[DFT-PBEsol] tetragonal indium gallium aluminum arsenide In2GaAlAs4 (P-4m2, No. 115) (remark: without LO-TO splitting): highest zone-center phonon = 352 cm⁻¹
[DFT-PBEsol] MgPd3Co2 (P-3m1) (remark: without LO-TO splitting): highest zone-center phonon = 322 cm⁻¹
[DFT-r2SCAN] rhombohedral vanadium ruthenium cobalt silicide VRuCoSi3 (R3m, No. 160), at a pressure of 6 GPa (remark: without LO-TO splitting): highest zone-center phonon = 400 cm⁻¹
[DFT-PBEsol] orthorhombic GaAl2As2Sb (Imm2, No. 44), biaxially strained by +2.4% in the (010) plane (remark: without LO-TO splitting): highest zone-center phonon = 335 cm⁻¹
[DFT-HSE06] orthorhombic Ge2Sn4SiC (Amm2, No. 38), uniaxial strain ∥ [100]: +1.6%, transverse dimensions constant (remark: without LO-TO splitting): highest zone-center phonon = 510 cm⁻¹
[DFT-r2SCAN] monoclinic Mg2Zn3CdSe2Te4 (C2, No. 5) (remark: without LO-TO splitting): highest zone-center phonon = 285 cm⁻¹
[DFT-PBEsol] tetragonal LiSr2NTe (P4/mmm, No. 123) (remark: without LO-TO splitting): highest zone-center phonon = 358 cm⁻¹
[DFT-PBEsol] 3R-CuInO2, shear strain of +3.6% between the [0001] and [1-100] directions (remark: without LO-TO splitting): highest zone-center phonon = 654 cm⁻¹; vs expt.: unstrained CuInO2 (3-layer polytype, R-3m): highest zone-centre phonon = 678 cm⁻¹ (powder, Raman)